V2CoNi2Si4 (I4mm), (100) surface, 7.5 Å film
functional: DFT (PBEsol)
surface formation energy: 1.86 J m⁻²

trigonal GeSe2 (P3121)
functional: OFR2
enthalpy of formation: -0.18 eV atom⁻¹
experiment: GeSe2 (phase not stated): formation enthalpy -93.2 kJ/mol (single crystal, 298.15 K, mean of two discrepant calorimetric methods, uncertainty 12 kJ/mol, fluorine combustion)

tetragonal PdAsO4 (I41md)
functional: DFT (PBEsol)
B_0: 178 GPa

HgS (P42/mnm), neutral S vacancy, 32-atom cell, Hg-rich
functional: r²SCAN+D4
remark: doubtful: it includes the strain energy of another functional's geometry
defect formation energy: 0.95 eV

tetragonal Ta2Co3Ni3Al4 (I4/mmm)
functional: vdW-DF
remark: doubtful: the average over energy may be far from the value at the Fermi level itself, and can even change the other way
density of states N(E) averaged over approximately E_F ± 0.4 eV: 0.667 states/eV per atom

monoclinic LiH3O2 (C2/m)
functional: HSE06+D3(BJ)
calculated width of the largest electronic gap close to E_F: 6.820 eV
calculated energy gap between occupied and unoccupied states: 6.820 eV

rhombohedral RbSbTe2(11-20) surface (R3m), thickness t = 8.9 Å
functional: HISS
electron affinity (EA): 2.65 eV

orthorhombic Al2PAs (C222), Ge at the As position (site 1 of 2), substituted fraction x = 1/12
functional: DFT (r2SCAN)
lattice parameter a: 5.608 Å
b-axis length: 16.70 Å
length of lattice vector c: 5.569 Å
average distance from the dopant site to its 4 nearest neighbors: 2.449 Å
ΔV_atom/V_atom: 0.248 %

rock-salt KBr (Fm-3m), (001) surface, 13.1 Å film
functional: WC
electron affinity (EA): 1.57 eV
experiment: KBr (Fm-3m): electron affinity 0.9 eV (published photoelectric threshold minus luminescence-excitation gap)

trigonal CsSrSbBr6 (P312), neutral Sb on the Br site, 27-atom cell, μ_i = μ_i(pure element)
functional: hybrid DFT (HSE06)
remark: doubtful: it includes the strain energy of another functional's geometry
defect formation energy: 3.42 eV

monoclinic Ga6P4AsSb (Pm)
functional: DD-RSH-CAM
calculated width of the largest electronic gap close to E_F: 1.101 eV
calculated energy gap between occupied and unoccupied states: 1.101 eV

orthorhombic AgCuF3(100) surface (Pnma), thickness t = 8.3 Å
functional: DFT (PBEsol)
⟨d_NN⟩: 1.986 Å
distance between the top and bottom atomic planes of the slab: 7.362 Å

tetragonal V5Sb4(110) surface (I4/m), thickness t = 6.9 Å
functional: r²SCAN+D3(BJ)+SOC
remark: doubtful: it includes the strain energy of another functional's geometry
surface formation energy: 0.82 J m⁻²

molybdite (MoO3), Mn at the Mo position, 25% Mn-doped
functional: hybrid DFT (HSE06)
calculated width of the largest electronic gap close to E_F: 1.594 eV
calculated energy gap between occupied and unoccupied states: 1.594 eV
total spin magnetic moment of the cell: 1 μ_B
largest on-site spin moment: 1.241 μ_B
experiment: undoped MoO3 (Pnma): optical gap 3.05 eV (direct edge, optical spectra)

monoclinic La3PSe2(010) surface (C2/m), thickness t = 12.7 Å
functional: HSE12s
density of states N(E) averaged over approximately E_F ± 0.2 eV: 0.435 states/eV per atom

In6AlP4As3 (Cm)
functional: DFT (r2SCAN)
lattice parameter a: 7.258 Å
b-axis length: 4.190 Å
length of lattice vector c: 24.13 Å

monoclinic Rb4HCl2Br (P2/m), neutral vacancy on the Rb sublattice (next to 2 Br, 3 Cl and 1 H), 32-atom simulation cell
functional: WC
remark: doubtful: the moment doesn't fit the electron count, so bands are partly filled on this k-mesh
calculated width of the largest electronic gap close to E_F: 3.992 eV
calculated energy gap between occupied and unoccupied states: 0.017 eV

orthorhombic CaLa2Ni2(110) surface (Cmmm), thickness t = 12.1 Å
functional: hybrid DFT (HSE06)
remark: doubtful: it includes the strain energy of another functional's geometry
surface formation energy: 0.84 J m⁻²

hexagonal BaPdP(11-20) surface (P-6m2), thickness t = 8.3 Å
functional: hybrid DFT (HSE06)
remark: doubtful: it includes the strain energy of another functional's geometry
surface formation energy: 0.82 J m⁻²

trigonal In3Al2GaAs3Sb3 (P31m)
functional: SevenNet-l3i5 (machine-learned potential)
B_0: 47 GPa

Cd2Zn2SSe3 (P3m1), neutral Zn vacancy (next to 4 Se), 32-atom cell, from the pure elements
functional: DFT (PBEsol)
defect formation energy: 3.26 eV

tetragonal EuAu2Ge2 (I4/mmm)
functional: PET-OMat-S (machine-learned potential)
volume per atom: 21.5 Å^3/atom

Rb2HgGeSe4 (I-42m)
functional: hybrid DFT (HSE06)
calculated band gap: 2.50 eV

monoclinic Sc3Co2Si4 (C2/m)
functional: MACE-MPA-0 (machine-learned potential)
B_0: 125 GPa

Sn7Ge6Si3 (P3m1), Sb substituting for Sn (site 5 of 7), 1 in 21
functional: DFT (r2SCAN)
lattice parameter a: 4.260 Å
length of lattice vector c: 28.02 Å
average distance from the dopant site to its 4 nearest neighbors: 2.721 Å
ΔV_atom/V_atom: 0.366 %

cubic Pd2AgSe4 (Fd-3m), neutral Ag on the Se site, 56-atom simulation cell
functional: optB86b-vdW
density of states N(E) averaged over approximately E_F ± 0.4 eV: 0.503 states/eV per atom

Bi2SSe2 (Pnma)
functional: vdW-DF2
calculated band gap: 1.09 eV

trigonal MgCd3Zn2S6(10-10) surface (P31m), thickness t = 12.0 Å
functional: DFT (r2SCAN)
electron affinity (EA): 3.86 eV

L10 CoNi (P4/mmm)
functional: MEAM (force field)
enthalpy of mixing ΔH_mix with respect to pure Fm-3m nickel and Fm-3m cobalt: -15.48 meV atom⁻¹

hexagonal YFBr2 (P63/mmc), two-dimensional crystal, 3L
functional: DFT (LDA)
ionization potential: 7.64 eV

tetragonal Ag4SnSb(110) surface (P4/mmm), thickness t = 5.2 Å
functional: DFT (PBEsol)
density of states N(E) averaged over approximately E_F ± 0.2 eV: 0.448 states/eV per atom

orthorhombic Sc3In2AlN6 (Amm2), Pb at the In position (site 2 of 2), 8.33% Pb-doped
functional: DFT (r2SCAN)
remark: doubtful: the k-mesh, or the interpolation on it, may be too coarse
average distance from the dopant site to its 6 nearest neighbors: 2.302 Å